Simulation summary

When a 2D slab of WMoSeSTe2 is calculated with PBEsol, the calculated band gap is 1.16 eV.
When orthorhombic PtCu2 in Immm is calculated with PBE, the calculated band gap is 0.00 eV.
In the lab, PbCl2 (Pnma) shows a band gap of 4.86 eV (probably a direct gap, at an unstated temperature, from optical spectra, on microcrystals embedded in NaCl). We ran HSE06@PBE on the (0 1 0) surface plane of cotunnite (PbCl2) in Pnma (4.5 Å slab) and found that its calculated band gap is 4.27 eV.
When monoclinic SnGeSe2 in Pm is calculated with PBE, the calculated band gap is 0.00 eV.
We ran PBEsol on the (10-10) surface of CrMn3Te4 in P-3m1 (3.6 Å film) (remark: not the ground state) and found that its calculated band gap is 0.00 eV.
When rhombohedral In2GaAlO6 in R3 is calculated with AM05, the calculated band gap is 1.94 eV.
We ran AM05 on a (1 0 0)-oriented orthorhombic In2GaSb3 surface in Imm2 (6.8 Å slab) and found that its calculated band gap is 0.29 eV.
We ran HSE06 on rhombohedral SnSb2Se2Te2 in R3m (remark: doubtful: the gap is so narrow that the bands may be crossed or inverted) and found that its calculated band gap is 0.12 eV.